DFT results

Calculations on Br substituting for S in TiS (space group P63/mmc) (1 in 18) with DFT-LDA yield a density of states N(E) averaged over approximately EF ± 0.4 eV of 0.674 states/eV per atom.
Calculations on Ge substituting for S in 2H-NbS2 (space group P63/mmc) (1 in 16) with rev-vdW-DF2 yield a density of states N(E) averaged over approximately EF ± 0.4 eV of 0.563 states/eV per atom.
Calculations on Co2Pt3Ni4 (space group C2/m) with DFT (PBEsol) yield a density of states N(E) averaged over approximately EF ± 0.4 eV of 1.211 states/eV per atom, a spin polarization near EF of -52.36 % and a largest local spin magnetic moment μ_spin of 1.867 μ_B.
Calculations on V8Al (space group C2/m) with GAM yield a density of states N(E) averaged over approximately EF ± 0.4 eV of 1.393 states/eV per atom.
With r2SCAN meta-GGA, we obtain for Ba2PtCuSb2 (space group P-6m2) (remark: doubtful) a density of states N(E) averaged over approximately EF ± 0.4 eV of 0.345 states/eV per atom.
Calculations on Sb_Bi in La2Sc2Bi2P (space group I4/mmm) (1-in-10 replacement) with HISS yield a density of states N(E) averaged over approximately EF ± 0.4 eV of 0.643 states/eV per atom.
With r2SCAN meta-GGA, we obtain for Va_Al⁰ (14-fold site) in Co2PtNi2Al3 (space group Cmmm) (32-atom supercell) a density of states N(E) averaged over approximately EF ± 0.4 eV of 0.872 states/eV per atom.
With r2SCAN meta-GGA, we obtain for Fe_W (next to 4 V and 4 W) in NbVW2 (space group F-43m) (6.25% Fe-doped) a density of states N(E) averaged over approximately EF ± 0.4 eV of 0.780 states/eV per atom.
With DFT (PBEsol), we obtain for Pd_Ag (next to 8 Ag and 4 Al) in Ag3Al (space group C2/c) (1-in-24 replacement) a density of states N(E) averaged over approximately EF ± 0.4 eV of 0.293 states/eV per atom.
With AM05, we obtain for Mo_Ga in L12 Fe3Ga (1-in-8 replacement) (remark: doubtful) a density of states N(E) averaged over approximately EF ± 0.4 eV of 0.766 states/eV per atom, a spin polarization near EF of -42.15 %, a net spin magnetic moment per cell of 52.74 μ_B and a largest local spin magnetic moment μ_spin of 2.317 μ_B.
Calculations on Br_O in modified-fluorite RuO2 (1-in-16 replacement) with DFT (PBEsol) yield a density of states N(E) averaged over approximately EF ± 0.4 eV of 0.525 states/eV per atom.
Calculations on Ti4Si2CdSb5 (space group Cm) (well-separated dopants) with TM yield a density of states N(E) averaged over approximately EF ± 0.4 eV of 0.580 states/eV per atom.
With HSE06 hybrid DFT, we obtain for Bi_Sb in La3Co3Sb (space group P6_3/m) (1-in-4 replacement) (remark: doubtful: the cells may be in different spin or electronic states, so their differences needn't come from the stated change) a density of states N(E) averaged over approximately EF ± 0.4 eV of 0.571 states/eV per atom, a spin polarization near EF of 8.13 %, a net spin magnetic moment per cell of 17.48 μ_B and a largest local spin magnetic moment μ_spin of 2.171 μ_B.
With DFT (PBEsol), we obtain for a neutral In vacancy in ZrCoZnIn (space group F-43m) (32-atom cell) a density of states N(E) averaged over approximately EF ± 0.4 eV of 0.798 states/eV per atom.
With DFT (PBEsol), we obtain for Sr2Mn3As2O2 (space group C2/m) a density of states N(E) averaged over approximately EF ± 0.4 eV of 0.504 states/eV per atom, a spin polarization near EF of -23.80 % and a largest local spin magnetic moment μ_spin of 3.269 μ_B. Experiment gives Sr2Mn3As2O2 (I4/mmm) an ordered moment of 3.4 μB (for Mn in the Mn₂As₂ layers, at 4 K, by neutron diffraction).
With DFT (PBEsol), we obtain for Va_Pd⁰ in La4RhPd (space group P4/mcc) (24-atom supercell) a density of states N(E) averaged over approximately EF ± 0.4 eV of 1.293 states/eV per atom.
Calculations on Ti_Al⁰ in CuAlTiS4 (space group Imma) (28-atom supercell) with mTASK yield a density of states N(E) averaged over approximately EF ± 0.4 eV of 0.275 states/eV per atom.
Calculations on Mo_Ru (site 5 of 5) in Ru5Ir2Ni3 (space group P3m1) (20% Mo-doped) with DFT-LDA yield a density of states N(E) averaged over approximately EF ± 0.4 eV of 1.204 states/eV per atom, a spin polarization near EF of -17.01 %, a net spin magnetic moment per cell of 1.328 μ_B and a largest local spin magnetic moment μ_spin of 0.532 μ_B.
With r2SCAN meta-GGA, we obtain for Va_Ta⁰ in Ta2Mo2C3 (space group P-1) (28-atom supercell) a density of states N(E) averaged over approximately EF ± 0.4 eV of 0.347 states/eV per atom.
Calculations on Al_Ge (site 2 of 3) in Y2AgNi3Ge4 (space group C222) (1-in-12 replacement) with DFT (PBEsol) yield a density of states N(E) averaged over approximately EF ± 0.4 eV of 0.481 states/eV per atom.
With DFT (PBEsol), we obtain for Bi_Sc in CrB-type ScSi (12.5% Bi-doped) a density of states N(E) averaged over approximately EF ± 0.4 eV of 0.510 states/eV per atom.
Calculations on Nb6W (space group C2/m) with DFT (PBEsol) yield a density of states N(E) averaged over approximately EF ± 0.4 eV of 1.204 states/eV per atom.
Calculations on As substituting for Si (5-fold site) in LaFeSi2 (space group Cmcm) (1 in 16) with r2SCAN+SOC yield a density of states N(E) averaged over approximately EF ± 0.4 eV of 0.525 states/eV per atom.
Calculations on Nb_Rh⁰ (site 1 of 4) in Nb3Rh7 (space group P-1) (30-atom supercell) with r2SCAN+D3(BJ)-ATM yield a density of states N(E) averaged over approximately EF ± 0.4 eV of 0.681 states/eV per atom.